Simulation summary

compound	symmetry	case	experiment	functional	remark	result
MgZnCl4	Cmmm	-	-	SevenNet-l3i5 (machine-learned potential)	-	lowest zone-centre optic mode frequency (negative when imaginary) -27.96 cm-1
NbWS3Se	P3m1, trigonal	-	-	DFT-LDA	-	volume 18.3 Å3/atom
Ru5PdGeSi5	P4mm, tetragonal	-	-	DFT (PBE)	-	DOS near EF (about ±0.4 eV) 0.556 states/eV per atom
nantokite (CuCl)	-	started as R3m	-	DFT (PBEsol)	-	ΔE relative to the WZ phase -0.64 meV/atom
ordered Ba0.75Sr0.25O	Pm-3m, cubic	-	-	DFT (PBE)	-	computed bandgap energy 2.21 eV
Na2BiVO6	R3	-	-	DFT (PBE)	-	directional harmonic mean hole mass ⟨1/mh*⟩⁻¹ 3.948 m_e
SnSi3CGe3	Cm	-	-	LAK	-	computed bandgap energy 0.44 eV
Al3PAs2	Cmc21	+3% uniaxial strain along [010], other dimensions held	-	PBEsol+D3	-	directional harmonic mean hole mass ⟨1/mh*⟩⁻¹ 0.323 m_e
TiGeO4	Cmmm, orthorhombic	at 5 GPa	-	rigid-ion Morse (force field)	-	B0 277 GPa
Co-Au-Cu-Sn compound CoAuCu2Sn4	P2/m, monoclinic	-	-	MACE-MPA-0 (machine-learned potential)	-	ΔHf -0.05 eV/atom
ordered Hf0.5Ti0.5WSi2	Pm, monoclinic	-	-	DFT (PBE)	-	volume 15.3 Å3/atom
ordered Al1.5Ga0.5O3	Cm, monoclinic	+4.5% biaxial strain in the (010) plane	Al1.5Ga0.5O3 (alloy, R-3c): band gap 7.88 eV (film, XPS energy-loss onset)	HSE06@PBE	-	computed min. direct gap 5.061 eV
sphalerite ZnTe	-	+3% uniaxial strain along [110]	-	DFT (PBE)	-	E_strain 4.495 meV/atom; tension-positive uniaxial stress 1.666 GPa
ordered Sn0.625Ge0.375	Cm, monoclinic	+3% uniaxial strain along [010]	-	r2SCAN meta-GGA	-	DOS near EF (about ±0.2 eV) 0.060 states/eV per atom; E_strain 6.370 meV/atom; tension-positive uniaxial stress 2.271 GPa
AlGa4BN6	P3m1, trigonal	-	-	PET-MAD-S 1.6 (machine-learned potential)	-	single-crystal elastic constant C44 97.51 GPa; Poisson's ratio from the Hill-averaged bulk and shear moduli 0.335; Vickers hardness HV from an empirical formula 11.60 GPa; polycrystalline longitudinal elastic wave velocity vl 7.588 km s⁻¹; S-wave velocity of the polycrystalline material 3.781 km s⁻¹; Debye temperature ΘD from the average sound velocity 580.1 K
GaBi	P4/mmm	-	-	SCAN	doubtful: it relaxed to a cell whose proportions differ from the given one's by over 8%	DOS near EF (about ±0.2 eV) 0.460 states/eV per atom; average electron speed at the Fermi level 11.91 10⁵ m/s
TiFe5Co6	P2/m	-	-	DFT-LDA	-	net magnetization 1.76 μ_B/atom
HfTi3Se5O3	Pmm2	-	-	SevenNet-l3i5 (machine-learned potential)	-	lowest zone-centre optic mode frequency (negative when imaginary) -124.4 cm-1
cubic perovskite AlLaO3	-	+1.5% uniaxial strain along [110]	unstrained AlLaO3 (R-3c): band gap 5.6 eV (single crystal, optical measurement)	HSE06@PBE	-	computed min. direct gap 5.146 eV
CoNiCu	Imm2	-1.5% biaxial strain in the (100) plane	-	SevenNet-l3i5 (machine-learned potential)	-	volume 10.7 Å3/atom
Li2ZrTeO6	R3	-	-	revTPSS	-	me* 0.81 m_e
HfZr3O8	I-42m	-1.5% biaxial strain in the (110) plane	-	DFT (PBEsol)	-	me* 0.76 m_e
NdMn2Si3	I4/mmm	-	-	DFT (PBE)	-	volume 16.9 Å3/atom
Ru2AsSi	Fm-3m, cubic	-	-	RPBE	doubtful	DOS near EF (about ±0.2 eV) 0.601 states/eV per atom; average electron speed at the Fermi level 4.765 10⁵ m/s
TiVO4 (titanium vanadium oxide)	P-421m, tetragonal	+1.5% uniaxial strain along [110]	-	SevenNet-l3i5 (machine-learned potential)	-	E_strain 2.086 meV/atom; tension-positive uniaxial stress 3.938 GPa
cubic BaF2	Fm-3m, cubic	-0.8% uniaxial strain along [111]	unstrained BaF2 (Fm-3m): electronic permittivity 2.18	DFT (PBE)	-	lowest zone-centre optic mode frequency (negative when imaginary) 164.5 cm-1; average electronic part of the relative permittivity 2.335
ZnGeN2	R3m	-	-	PBE+D3(BJ)	-	ΔHf -0.11 eV/atom
ZnCr2Se4	Fd-3m	-1.6% uniaxial strain along [111]	unstrained ZnCr2Se4 (spinel, Fd-3m): saturation moment per atom 0.8571 μB (2 K, magnetisation)	DFT (PBE)	-	net magnetization 0.86 μ_B/atom
Hg3Sb (mercury antimonide)	Pmmm, orthorhombic	-	-	PET-OMat-S (machine-learned potential)	doubtful: it relaxed to a cell whose proportions differ from the given one's by over 8%	volume 27.2 Å3/atom
MgNiSiO4	Pnma	-	-	PBE+U	-	lattice constant a 10.20 angstrom; lattice parameter b 6.018 angstrom; unit-cell parameter c 4.794 angstrom
Ag4In7Sb (silver indium antimonide)	R3m, rhombohedral	-	-	SevenNet-0 (machine-learned potential)	-	volume 25.7 Å3/atom
CrOBr	-	two-dimensional crystal, +1.5% biaxial strain in its plane	-	DFT (PBEsol)	-	electron affinity χ 4.84 eV